Q: What does AM05 give for $\mathrm{Ba_{Sr}}$ (site 2 of 2) in Sr$_5$Cu$_2$O$_8$ (I4/mmm, no. 139) (1 out of 15) (remark: doubtful: it includes the strain energy of another functional's geometry)?
A: The energy of substitution is 0.7 eV.

Task: estimate the r²SCAN result for $\mathrm{Cl_{Br}}$ in Li$_5$NBr$_2$ (Immm, no. 71) (1 out of 8).
Answer: unit-cell parameter a 3.877 Å, b lattice parameter 5.980 Å, c-axis lattice parameter 11.68 Å, average bond length at the dopant site (6 nearest neighbors) 2.601 Å and relative change in volume per atom -1.413 %

Q: What does BEEF-vdW give for Zr3Pt4Si4 (Immm)?
A: The density of states within about 0.4 eV of the Fermi energy is 0.349 states/eV per atom.

Task: estimate the r2SCAN+SOC result for Ni3In (P63/mmc).
Answer: calculated energy band gap 0.0 eV
Experiment gives Ni3In (P63/mmc) a band gap of 0 eV (a metal, no gap).

Task: estimate the PBEsol+DMFT result for Zn substituting for Fe (11-fold site) in MgFe6P4 (P-6m2) (8.33% Zn).
Answer: largest long-lived d-shell local moment in the paramagnetic state 0.941 Bohr magnetons and largest instantaneous d-shell magnetic moment 1.931 Bohr magnetons

Task: estimate the HSE result for a (110) slab of TiTaCo$_2$ (P4/mmm, no. 123) (film thickness 8.0 Å).
Answer: calculated energy band gap 0.0 eV

Q: What does r²SCAN give for $\mathrm{Na_{Tl}}^{0}$ in Fr$_2$NaTlCl$_6$ (Fm$\bar{3}$m, no. 225) (supercell of 40 atoms) (remark: doubtful: the cell's symmetry or starting geometry may have kept it from a lower structure)?
A: The mean radial displacement of the defect's first coordination shell (positive outward) is 0.097 Å and the displacement d$_{max}$ of the most displaced host atom is 0.097 Å.

Task: estimate the GGA-PBEsol result for the (100) surface of Mg2LaZn2 (I4/mmm) (6.5 Å film).
Answer: work function φ 3.4 eV

Q: What does r²SCAN give for $\mathrm{Al_{Ga}}$ in Ga$_6$Ge$_5$ (R$\bar{3}$c, no. 167) (1 out of 36)?
A: The calculated gap between the highest occupied and lowest unoccupied levels is 0.000 eV.

Q: What does LDA give for ordered In$_{0.2}$Ga$_{0.8}$P$_{0.4}$Sb$_{0.6}$ (Cm, no. 8)?
A: The density of states within about 0.4 eV of the Fermi energy is 0.064 states/eV per atom.

Task: estimate the GGA-PBEsol result for V$_4$PdAu$_3$Ni$_{16}$ (P$\bar{4}$3m, no. 215).
Answer: V/N 12 Å³/atom

Task: estimate the mBJ result for $\mathrm{v_{H}}^{0}$ (site 2 of 2) in Cs$_2$PtH$_4$ (P4$_2$/mnm, no. 136) (supercell of 28 atoms).
Answer: calculated gap between the highest occupied and lowest unoccupied levels 2.486 eV

Task: estimate the GGA-PBEsol result for $\mathrm{Ga_{Ta}}$ in B-Ta$_2$O$_5$ (with 8.33% gallium) (remark: doubtful: the moment doesn't fit the electron count, so bands are partly filled on this k-mesh).
Answer: net magnetic moment of the simulation cell (spin only) 1.896 Bohr magnetons and largest local magnetic moment (spin contribution) 0.636 Bohr magnetons

Q: What does r2SCAN+D3(BJ) give for a free-standing 2D crystal of kermesite (Sb$_2$OS$_2$) (1 layer thick)?
A: The electron effective mass m* is 0.82 m_0.

Task: estimate the GGA-PBEsol result for the (100) surface of Hf2WTiO8 (Imm2) (10.0 Å film).
Answer: density of states within about 0.2 eV of the Fermi energy 0.260 states/eV per atom, spin polarization around the Fermi energy 74.68 % and largest local magnetic moment (spin contribution) 0.772 Bohr magnetons

Q: What does r²SCAN give for $\mathrm{P_{B}}^{0}$ (site 5 of 6) in B$_6$N$_3$P$_2$As (P3m1, no. 156) (supercell of 48 atoms)?
A: The displacement d$_{max}$ of the most displaced host atom is 0.193 Å.